Simulation summary

Calculations on Th2Ag [I4/mcm] (on the lattice of Th2Cu) with SevenNet-0 (machine-learned potential) (remark: without LO-TO splitting) yield a highest Γ-point phonon frequency of 167 cm-1. Calculations on LiVNCl [P6̄m2] with PET-OMat-S (machine-learned potential) (remark: without LO-TO splitting) yield a highest Γ-point phonon frequency of 599 cm-1. Calculations on cubic BN with r²SCAN+D3(BJ) (remark: without LO-TO splitting) yield a highest Γ-point phonon frequency of 1052 cm-1. When it is measured, the highest zone-centre phonon is 1056 cm⁻¹ (zinc blende (cubic), Raman scattering). Calculations on PbHgSeTe [P3m1] with DFT (r2SCAN) (remark: without LO-TO splitting) yield a highest Γ-point phonon frequency of 150 cm-1. With DFT-PBE, we obtain for GeCSi₁₀ [Cm] (+3.38% shear deformation between [010] and [001]) (remark: without LO-TO splitting) a highest Γ-point phonon frequency of 664 cm-1. Calculations on Si [C2/m] (ε_biax = +1.6% in the (001) plane, all other strains zero) with GFN1-xTB (tight binding) (remark: without LO-TO splitting) yield a highest Γ-point phonon frequency of 446 cm-1. As measured, unstrained Si (diamond, Fd-3m) has a highest zone-centre phonon of 521 cm⁻¹ (Raman scattering). Calculations on Cs₂AgYCl₆ [Fm3̄m] ((001) plane strained biaxially by -2%) with DFT-PBEsol (remark: without LO-TO splitting) yield a highest Γ-point phonon frequency of 309 cm-1. With MACE-MPA-0 (machine-learned potential), we obtain for cubic perovskite CaNbO3 [Pm-3m] (remark: without LO-TO splitting) a highest Γ-point phonon frequency of 586 cm-1. Calculations on InCu₇O₄ [C2/m] with DFT-PBE (remark: without LO-TO splitting) yield a highest Γ-point phonon frequency of 626 cm-1. Calculations on CsCl-type PtAl ((001) plane strained biaxially by -0.75%) with PET-OMAD-S (machine-learned potential) (remark: without LO-TO splitting) yield a highest Γ-point phonon frequency of 229 cm-1. Calculations on B2 AgCd with DFT-PBEsol (remark: without LO-TO splitting) yield a highest Γ-point phonon frequency of 138 cm-1. Calculations on ordered Mg₂Si₀.₅Ge₀.₅ [P4/mmm] (+1.5% uniaxial deformation along [100]) with DFT-PBE (remark: without LO-TO splitting) yield a highest Γ-point phonon frequency of 326 cm-1. With DFT-PBEsol, we obtain for TaMoCo₂ [Cmmm] (+3.6% shear deformation between [001] and [100]) (remark: without LO-TO splitting) a highest Γ-point phonon frequency of 265 cm-1. Calculations on Sr2MgMoO6 [I4/m] (+2.4% uniaxial strain along [100], other dimensions held) with DFT-PBEsol (remark: without LO-TO splitting) yield a highest Γ-point phonon frequency of 790 cm-1. Calculations on AgInCr₂O₈ [I4̄] with MACE-MPA-0 (machine-learned potential) (remark: without LO-TO splitting) yield a highest Γ-point phonon frequency of 793 cm-1. Calculations on In3Na5O4 [C2/m] with SevenNet-0 (machine-learned potential) (remark: without LO-TO splitting) yield a highest Γ-point phonon frequency of 440 cm-1.